| Formula | Symmetry | System | Method | Remark | Result | experiment |
|---|---|---|---|---|---|---|
| Au13Ag3 | Amm2 | - | r²SCAN+rVV10 | - | electronic density of states near the Fermi level (within about 0.4 eV) 0.267 states/eV per atom | - |
| tetragonal La2NiCu3Si4 | P-4m2, no. 115 | Cu-site Zn (site 1 of 3), 1/9 substitution | HISS | - | electronic density of states near the Fermi level (within about 0.4 eV) 0.254 states/eV per atom | - |
| hexagonal Ru7Rh | P-6m2, no. 187 | Ru-site Mn (site 4 of 4), doped with 14.3% manganese | DFT-PBEsol | - | electronic density of states near the Fermi level (within about 0.4 eV) 0.936 states/eV per atom | - |
| trigonal BaSrPd2P2 | P-3m1, no. 164 | P-site As, 1/8 substitution | DFT-PBEsol | - | electronic density of states near the Fermi level (within about 0.4 eV) 0.572 states/eV per atom | - |
| Mg4In4Ga | Cm | - | rMGGAC | - | electronic density of states near the Fermi level (within about 0.4 eV) 0.386 states/eV per atom | - |
| gamma titanium aluminide | - | - | WC | - | electronic density of states near the Fermi level (within about 0.4 eV) 0.890 states/eV per atom | - |
| cubic Pd2CuAs | Fm-3m, no. 225 | - | rev-vdW-DF2 | - | electronic density of states near the Fermi level (within about 0.4 eV) 0.429 states/eV per atom | - |
| Zr2AuAl2 | P4/mbm | Pd substituting for Au, 1 in 8 | DFT-PBEsol | - | electronic density of states near the Fermi level (within about 0.4 eV) 0.442 states/eV per atom | - |
| tetragonal BaMgAgGe2 | I-4m2, no. 119 | Ge-site As, 1/10 substitution | DFT-r2SCAN | - | electronic density of states near the Fermi level (within about 0.4 eV) 0.245 states/eV per atom | - |
| cubic PdAl2 | Fm-3m, no. 225 | Al-site Pb, doped with 3.12% lead | DFT-PBEsol | doubtful | electronic density of states near the Fermi level (within about 0.4 eV) 0.333 states/eV per atom | - |
| triclinic Hf3Ta2NbC6 | P-1, no. 2 | C-site B (next to 3 Hf, 2 Nb and 1 Ta), 1/12 substitution | r²SCAN+SOC | - | electronic density of states near the Fermi level (within about 0.4 eV) 0.258 states/eV per atom | - |
| trigonal TaSn4S6Se4 | P3m1, no. 156 | - | HSE06+D3(BJ) | - | electronic density of states near the Fermi level (within about 0.4 eV) 0.124 states/eV per atom | - |
| tetragonal PtZn3 | I4/mmm, no. 139 | - | DFT-PBEsol | - | electronic density of states near the Fermi level (within about 0.4 eV) 0.226 states/eV per atom | - |
| Fe3Ge | Pm-3m | - | vdW-DF-cx | - | electronic density of states near the Fermi level (within about 0.4 eV) 0.958 states/eV per atom; spin polarization near EF -45.73 %; largest atomic spin magnetic moment 2.191 μ_B | ordered moment = 2.2 μB (for Fe, magnetization and Mossbauer spectroscopy) |
| monoclinic Zr2Ta2NbFe | C2/m, no. 12 | - | DFT-r2SCAN | - | electronic density of states near the Fermi level (within about 0.4 eV) 0.799 states/eV per atom; alloy formation enthalpy from the R-3m parent compounds Zr2Nb3Fe and Zr2Ta3Fe 0.664 meV per atom | - |
| MgZr6Sn | P-6m2 | Pb substituting for Sn, 1 in 6 | DFT-HSE06 | - | electronic density of states near the Fermi level (within about 0.4 eV) 0.622 states/eV per atom | - |